DFT results

According to GGA-PBEsol, MoP (P-6m2) has an intrinsic (phonon-limited) resistivity along the easy transport direction at 300 K of 8.29 uOhm cm, a resistivity anisotropy ρ_max/ρ_min of 1.37, a Ziman resistivity ρ_e-ph at T = 77 K of 0.88 uOhm cm, a relative temperature coefficient of the electron-phonon resistivity, d(ln ρ)/dT, at 300 K of 0.411 % per K, an electron momentum relaxation time at 300 K (Drude model) of 15.6 fs and a DFT-PBEsol intraband plasma frequency of 5.56 eV.
At the r²SCAN, of the electrons alone, at long wavelengths level, Ca₂AlF₇ (Pnma) shows a n_max − n_min of 0.019 and a n of 1.439.
According to Meep, on r²SCAN, HfCoAl₂ (Cmcm) has a wire-grid polarisation extinction ratio for 248 nm light of 32.6 dB and a transmittance of the wire-grid polariser at a wavelength of 248 nm of 45 %.
According to r²SCAN, the (310) facet of Mo₂Be (I4/mcm) has an electron work function of 4.43 eV.
At the r²SCAN level, the (001) surface of Y2Ge2O7 (P43212) shows an ionisation energy of 5.96 eV.
According to r²SCAN, the (10-10) surface of AlTi3N2 (P63/mmc) has a surface formation energy of 1.79 J/m2.
According to r²SCAN+rVV10, bct elemental tin (I4/mmm) has a ¹¹⁹Sn quadrupole splitting of 0.22 mm/s.
According to r²SCAN, Fe2Co2Al (R-3m) has a total magnetic moment per atom of 1.70 μB per atom.
At the strained cells' levels (r²SCAN, without spin-orbit coupling) level, Cd₂SnGeP₄ (I4̄) shows a deformation potential constant for holes of 1.2 eV.
At the HSE06 level, Mg₂ZnTe₃ (Cc) shows a calculated band gap E_g of 2.85 eV.
According to LDA, LiMgVO₄ (Cmcm) (window: 700 1400) has a Raman shift of the strongest line from 700 to 1400 cm⁻¹ of 900 1/cm, an absolute Raman efficiency of the dominant line in the 700–1400 cm⁻¹ window of 232.4 10⁻⁹ per cm and steradian, a total Raman efficiency S_tot in the 700–1400 cm⁻¹ window without LO lines of 350.6 10⁻⁹ per cm and steradian, an area of the most intense Raman band in the 700–1400 cm⁻¹ range as a percentage of the full-spectrum area of 34 % and a frequency of the highest optical mode at q = 0 neglecting LO–TO splitting of 922 1/cm.
At the Meep, on r²SCAN level, Ti6In2O (C2/m) shows a wire-grid polarisation extinction ratio for 248 nm light of 27.3 dB and a transmittance of the wire-grid polariser at a wavelength of 248 nm of 45 %.
According to DD-RSH-CAM with spin-orbit coupling, chalcopyrite MgSnP₂ has a calculated DD-RSH-CAM direct–fundamental gap difference E_g,dir − E_g of 0.00 eV.
According to r²SCAN, Pt2PdSi (C2/m) has a total magnetic moment per atom of 0.00 μB per atom.
At the r²SCAN+rVV10 level, FeSbS (P2₁/c) shows a ρ of 7.13 g/cm^3, a ΔE vs. competing phases of 59 meV per atom and a cohesive energy (E_coh) of 3.89 eV per atom. When it is measured, the density is 6.978 g/cm³ (gudmundite, 298 K, X-ray diffraction).
According to r²SCAN, YCu₂P₂ (P3̄m1) has a total magnetic moment per atom of 0.00 μB per atom.
At the phonons alone in r²SCAN, at 300 K level, Zr3HgO (Cmcm) shows a mean free path of conduction electrons at 300 K with the r2SCAN meta-GGA of 3.3 nm.
According to DD-RSH-CAM with spin-orbit coupling, InSiS₃ (R3̄) has a calculated band gap E_g of 2.57 eV.
According to r²SCAN+rVV10, Rb₂CuBr₅ (I4mm) has a V/N of 32.6 Å3/atom.
According to r²SCAN, FeTa2O6 (P42/mnm) has a ρ of 8.21 g/cm^3, a ΔE vs. competing phases of -14 meV per atom and a cohesive energy (E_coh) of 6.92 eV per atom. Experiment gives it a density of 7.9 g/cm³ (tapiolite).
At the MS2 level, D019 MgCd₃ (P6₃/mmc) shows a total magnetic moment per atom of 0.00 μB per atom.
According to Boltzmann equation in the hybrid HSE06+D3, Sn₂Te₃ (Pnma) (temperature: 300) (remark: without scattering by electrons) has an average κ_L at 300 K (HSE06, BTE) of 0.83 W/(m K), a smallest eigenvalue of the HSE06 κ_l tensor at 300 K of 0.368 W/(m K) and a lattice thermal conductivity anisotropy ratio κ_max/κ_min at 300 K (BTE, HSE06) of 4.47.
At the r²SCAN level, Ta4MoC4 (I4/m) shows a modulus of rigidity (G) of 196 GPa and an E-modulus of 480 GPa.
According to HSE06+D3, chalcopyrite cadmium silicon diarsenide has a calculated band gap E_g of 1.69 eV. Experimentally, it has a band gap of 1.55 eV.
According to Boltzmann equation in r²SCAN+U, ZnMnSn₂O₆ (R3) (remark: without scattering by spins) has a lattice thermal conductivity anisotropy κ_max/κ_min at 300 K (r2SCAN+U, BTE) of 1.35, a minimum over directions of the lattice thermal conductivity κ_l at 300 K from Boltzmann transport using r2SCAN with a Hubbard U correction of 4.98 W/(m K) and a mean phonon thermal conductivity κ_ph at 300 K calculated using r2SCAN with a Hubbard U correction of 6.13 W/(m K).
At the HSE06, on the structure from r²SCAN+U, of the electrons alone, at long wavelengths level, KBaGdMo₃O₁₂ (C2) shows a n_max − n_min of 0.030 and a n of 1.844.
According to r²SCAN0, cryolite-type potassium hexafluoroyttrate (P2₁/c) has a high-frequency dielectric constant ε_∞ of 1.87, a frequency of the lowest Γ-point optical mode of 37 1/cm and a highest optical phonon frequency for q → 0 including the nonanalytic term of 480 1/cm.
At the r²SCAN+rVV10 level, InNbS₂ (P6̄m2) shows a modulus of rigidity (G) of 35 GPa and an E-modulus of 88 GPa.
At the r²SCAN+rVV10 level, LaI₂Br (Cmc2₁) (temperature: 300) shows a largest eigenvalue of κ_lat (r2SCAN, phonon BTE, T = 300 K) of 1.84 W/(m K), a κ_L (avg., isotopically pure, 300 K, r2SCAN-BTE) of 1.14 W/(m K), a four-phonon scattering fraction for heat-carrying modes at 300 K from the Boltzmann transport equation with r2SCAN of 6.8 %, a r2SCAN BTE mean free path Λ_50 at 50% thermal conductivity accumulation at 300 K of 12.9 nm, a phononic thermal conductivity κ_ph parallel to the crystallographic a axis at 300 K from the BTE at the r2SCAN level of 1.84 W/(m K) and a κ_lat,b (300 K, BTE, r2SCAN) of 0.40 W/(m K).
According to r²SCAN, CuMg₃O₄ (Pm3̄m) has a modulus of rigidity (G) of 111 GPa and an E-modulus of 274 GPa.
According to strained cells' stresses (r²SCAN+U), TiSnO₄ (P4̄2₁m) (temperature: 900, bands: hse06, carriers: holes, doping: 19) has a longitudinal elastic modulus (AMSET input) of 363 GPa.
At the r²SCAN level, Ta7Mo5 (P4/mmm) shows a ρ of 14.34 g/cm^3, a ΔE vs. competing phases of 4 meV per atom, a cohesive energy (E_coh) of 7.16 eV per atom and a density of states at the Fermi level of 0.85 per eV per atom.